Computed values

At the HSE06 level, carbon incorporated on the phosphorus sublattice (C_P) in Li4PH [C2/c] (1 in 4) shows a calculated HOMO-LUMO energy gap ΔEHL of 1.189 eV, a total magnetization of the cell of 1 μB and a largest atomic spin magnetic moment of 0.489 μB. At the RPBE level, LiCuAl10O16 [P2/m] (remark: doubtful: it includes the strain energy of another functional's geometry) shows a ΔE_mix vs. Pmna LiAl5O8 and Pmna CuAl5O8 of 2.898 meV atom⁻¹. According to rev-vdW-DF2, gamma-GaSe has a lattice parameter a of 3.792 Å, a unit-cell edge length c of 23.99 Å, a density of 4.959 g/cm^3, an average distance from each atom to its closest neighbor of 2.469 Å and a mean interlayer spacing ⟨d⟩ of 7.997 Å. Experiment gives GaSe (R3m) a = 3.75, c = 24 Å (3-layer polytype). Experiment gives GaSe (hexagonal, P63/mmc) a density of 5.03 g/cm³. According to CHGNet 0.3.0+D3(BJ) (machine-learned potential), Zr2SnPtS8 [C2/m] has a mean atomic volume of 20.8 Å3/atom. According to PBEsol, In2Ga3AlN6 [P3m1] has a GH of 82.57 GPa, a VRH Young's modulus of 212.5 GPa, an elastic stiffness constant C11 of 279.3 GPa and an elastic stiffness constant C12 of 110.7 GPa. At the r2SCAN level, a (10-10)-oriented Ga5AlN6 surface [P31m] (9.5 Å film) shows an average distance from each atom to its closest neighbor of 1.885 Å, a film thickness (nucleus to nucleus) of 8.005 Å and a min. internuclear distance of 1.835 Å. At the PBEsol level, the (010) surface of orthorhombic MgSiN2 [Pna21] (12.9 Å film) shows a calculated minimum direct energy gap of 3.238 eV. Measurements on MgSiN2 (Pna21) find a smallest direct gap of 6.35 eV (film, optical transmittance). According to LDA, a neutral Al vacancy (next to 1 As and 3 P) in Al2PAs [R3m] (28-atom cell) (remark: doubtful) has a total magnetization of the cell of 1.072 μB. At the LDA level, CdHgSSe [P3m1] shows a heat of formation of -0.40 eV per atom. At the PBE0 level, BN [P-6m2] shows a calculated widest band gap in the vicinity of the Fermi level of 6.418 eV and a calculated HOMO-LUMO energy gap ΔEHL of 6.418 eV. In experiments on it, the optical gap is 6.04 eV (deep-UV cryogenic micro-photoluminescence of the exciton). At the PBEsol level, ordered Ga0.4Al0.6As [Imm2] (remark: doubtful) shows a static εr of 13.1. At the r2SCAN level, WGe2 [I4/mmm] shows a D(E) averaged from about 0.4 eV below to about 0.4 eV above EF of 0.225 states/eV per atom. At the PBE level, a (1 1 0)-oriented ordered Sc0.5Al0.5N surface [P4/mmm] (8.6 Å film) (remark: doubtful: it includes the strain energy of another functional's geometry) shows a γ_surf of 0.91 J m-2. At the LDA level, Br substituting for Se (next to 2 Sn and 1 V) in VSnSe4 [P2/m] (25% Br) (remark: doubtful) shows a total magnetization of the cell of 0.000 μB, a largest atomic spin magnetic moment of 0.000 μB and a spin polarization near the Fermi level of 31.76 %. At the r2SCAN level, HfZr3CN3 [R3m] shows a lattice parameter a of 3.252 Å and a unit-cell edge length c of 31.95 Å. At the PBEsol+D3(BJ) level, a free-standing 2D crystal of AuAlSe2 [Pmn2_1] (3 layers) (remark: doubtful) shows an EA of 4.72 eV.